First-principles data

formula & symmetry & case & theory & remark & result & experiment \\
\hline
AlBN$_{2}$ & P3m1, No. 156 & -2% (0001) biaxial strain & HSE06@PBE & - & calculated min. direct gap 6.660 eV & - \\
SrCaMoWO$_{8}$ & I-4, No. 82 & +2% (001) biaxial strain & PBE & - & strain energy E$_{s}$ 3.970 meV atom⁻¹; average of the two in-plane principal stresses (tension taken as positive) 2.284 GPa & - \\
layered perovskite LiLaTiO$_{4}$ & - & -0.75% (001) biaxial strain & PET-OMAD-S (machine-learned potential) & doubtful: it relaxed to a cell whose proportions differ from the given one's by over 8% & atomic volume 11.9 Å³ per atom & unstrained LiLaTiO4 (P4/nmm): volume = 12.28 Å³/atom (diffraction) \\
K$_{3}$Cl$_{2}$I & P-6m2, No. 187 & - & MACE-MPA-0+D3(BJ) (machine-learned potential) & - & atomic volume 34.8 Å³ per atom & - \\
NiCu & P-6m2, No. 187 & - & r²SCAN & - & E$_{form}$ 0.06 eV per atom & - \\
SrNbO$_{3}$ & P4/mbm, No. 127 & -0.8% strain applied along the [001] axis & PET-OMat-S (machine-learned potential) & - & atomic volume 13.5 Å³ per atom & unstrained SrNbO3 (Pnma): volume = 13.07 Å³/atom (diffraction) \\
silicon carbide (SiC) & P3m1, No. 156 & - & rev-vdW-DF2 & - & atomic volume 11.0 Å³ per atom & SiC (R3m): volume = 10.35 Å³/atom (diffraction) \\
WMoS$_{3}$Te & P3m1, No. 156 & - & PBE+D3(BJ) & - & calculated electronic band gap 0.50 eV & - \\
TiIn & Pm-3m, No. 221 & - & PBE & - & ρ 6.958 g cm⁻³; avg. NN distance r$_{NN}$ 2.933 Å; lattice constant a 3.386 Å; d$_{min}$(In–any atom) 2.933 Å & - \\
CdSnCl$_{4}$ & C2/m, No. 12 & - & LDA & - & average electron effective mass 0.61 m_0 & - \\
Cu3Au-type Pt$_{3}$Mn & - & - & PW91 & - & net magnetization 1.08 μB per atom & saturation moment per atom = 1.03 μB (Cu3Au type, 77 K) \\
PdCuIr$_{4}$ & P4/mmm, No. 123 & - & MACE-MPA-0 (machine-learned potential) & - & VRH shear modulus G 57.56 GPa; VRH-averaged elastic modulus E 157.6 GPa; C$_{11}$ 302.5 GPa; C$_{12}$ 248.3 GPa; C$_{13}$ 144.4 GPa; C$_{33}$ 212.6 GPa & - \\
NbPt$_{2}$S$_{2}$Te$_{4}$ & P3m1, No. 156 & -1% (0001) biaxial strain & r²SCAN & - & DOS near E$_{F}$ (about ±0.2 eV) 0.536 states/eV per atom & - \\
WMoN$_{2}$ & Pmc2$_{1}$, No. 26 & -3% (100) biaxial strain & PBE & - & DOS near E$_{F}$ (about ±0.2 eV) 0.352 states/eV per atom & - \\
W$_{3}$Mo$_{2}$ & Fmmm, No. 69 & (001) plane strained biaxially by +2%, remaining dimensions unchanged & EAM (force field) & - & strain energy E$_{s}$ 25.29 meV atom⁻¹; average of the two in-plane principal stresses (tension taken as positive) 12.16 GPa & - \\
WMo & Cmmm, No. 65 & -1.6% strain applied along the [001] axis & PET-OMat-S (machine-learned potential) & - & strain energy E$_{s}$ 4.295 meV atom⁻¹; axial stress under uniaxial loading (tensile positive) -5.348 GPa & - \\
BiSbS$_{3}$ & R3m, No. 160 & - & r2SCAN+rVV10 & - & atomic volume 25.2 Å³ per atom & - \\
wurtzite cadmium(II) sulfide & P6$_{3}$mc, No. 186 & input structure: wurtzite (B4) & PBEsol & - & atomic volume 24.8 Å³ per atom & volume = 25.12 Å³/atom (diffraction) \\
InSbS4 & Cmmm & at 2 GPa & PBE+D3(BJ) & doubtful & DOS near E$_{F}$ (about ±0.2 eV) 0.224 states/eV per atom & - \\
Zr$_{2}$WMoS$_{8}$ & P3m1, No. 156 & - & PBE+D3(BJ) & - & atomic volume 19.3 Å³ per atom & - \\
AgNiAl2 & R3m & - & PBE & - & atomic volume 15.1 Å³ per atom & - \\
La$_{2}$RuAlO$_{6}$ & P4/mmm, No. 123 & at 12 GPa & rev-vdW-DF2 & - & net magnetization 0.00 μB per atom & - \\
SiGe & I-4m2, No. 119 & - & PBE & - & atomic volume 22.1 Å³ per atom & - \\
GdGaAl2O6 & Cm & on the lattice of InGaAl2O6 & r²SCAN & - & largest local spin magnetic moment μ$_{spin}$ 6.697 Bohr magnetons & - \\